Simulation summary

Crystal & Symmetry & System & experiment & Theory & Remark & Average volume per atom [A^3/atom] \\
\hline
hafnium cobalt nickel germanide HfCo₅NiGe₆ & Cmm2 & +0.75% [100] uniaxial strain & - & PBEsol & - & 12.8 \\
tantalum niobium carbide Ta₅NbC₆ & C2/m & -0.8% [100] uniaxial strain & - & PET-OMAD-S (machine-learned potential) & - & 10.9 \\
cadmium mercury zinc telluride Cd₂Hg₂ZnTe₅ & Imm2 & - & - & Stillinger-Weber (force field) & - & 32.7 \\
TiHfCaBaO₆ & F4̄3m & - & - & PBE & - & 13.4 \\
PZT 50/50 & P4mm & -1% [110] uniaxial strain & - & PET-OMAD-S+D3(BJ) (machine-learned potential) & doubtful: it relaxed to a cell whose proportions differ from the given one's by over 8% & 13.0 \\
AlB₅N₆ & Cm & +1.6% equibiaxial strain in (001) & - & LDA & - & 6.6 \\
barium tantalum oxide Ba₂Ta₂O₇ & Fd3̄m & - & - & revTPSS & - & 14.8 \\
Ni₄Si₃Ge & Pm & - & - & r²SCAN & - & 12.3 \\
indium monotelluride & P6₃/mmc & - & InTe (Fm-3m): volume 29.22 Å³/atom (diffraction) & PBE & - & 31.3 \\
lanthanum bismuth titanium oxide LaBiTi₂O₆ & P4/mmm & - & - & PBEsol & - & 12.1 \\
Al₂PAs & R3m & +2.4% equibiaxial strain in (0001) & - & PBE & - & 23.0 \\
HfTi3Si4 & P21/m & - & - & MACE-MPA-0 (machine-learned potential) & - & 15.4 \\
HfWCo & Fmmm & -0.75% biaxial strain in the (100) plane & - & PBEsol & - & 15.0 \\
Ge3C & P-4m2 & - & - & GFN1-xTB (tight binding) & - & 18.3 \\
V₃PdCu₃Mg intermetallic & P4mm & +2.4% equibiaxial strain in (001) & - & PBEsol & - & 13.4 \\
CdZnSn2O6 & R3 & - & - & LDA & - & 11.8 \\
PdAuSn₈ intermetallic & C222 & - & - & PBE & - & 25.6 \\
27R-silicon carbide & - & -2.4% equibiaxial strain in (0001) & unstrained SiC (27-layer polytype, R3m): volume 10.34 Å³/atom (diffraction) & MACE-MPA-0 (machine-learned potential) & - & 10.1 \\
ZrHfSi₄N₈ & Pm & - & - & PBEsol & - & 12.2 \\
Cd₄SSeTe₂ & P3m1 & -0.75% equibiaxial strain in (0001) & - & MACE-MPA-0 (machine-learned potential) & - & 32.2 \\
La4Ni3O8 & I4/mmm & - & volume 13.72 Å³/atom (diffraction) & PBE & - & 13.8 \\
mercury zinc oxide HgZnO₂ & P3m1 & - & - & RPBE & - & 15.7 \\
CsCl-type iron rhodium & - & - & volume 13.41 Å³/atom (diffraction) & r²SCAN & - & 13.4 \\
CuPt intermetallic & P6̄m2 & - & - & PET-OMat-S (machine-learned potential) & - & 14.0 \\
W2GeSiO8 & Cmm2 & - & - & optB86b-vdW & - & 10.0 \\
Mg₄CBr₄ & I4/mmm & - & - & PBE & - & 20.3 \\
B2 CoFe & Pm-3m & -2% biaxial strain in the (001) plane & unstrained CoFe (Pm-3m): volume 11.66 Å³/atom (diffraction) & PBEsol & - & 10.8 \\
As2Sb2SeTe5 & Cm & - & - & PBE+D3(BJ) & - & 28.2 \\
H₄ScNF₄ & I4/mcm & - & H4ScNF4 (Pnma): volume 10.73 Å³/atom (93 K, diffraction) & LDA & - & 9.3 \\
HVO₂ & Cmcm & - & - & PET-OMat-S (machine-learned potential) & - & 9.2 \\
Ag & Fm-3m & - & volume 16.87 Å³/atom (diffraction) & PW91 & - & 17.7 \\
Ta5NbSb2 & P-4m2 & +2% biaxial strain in the (001) plane & - & PET-OMAD-S (machine-learned potential) & - & 18.5 \\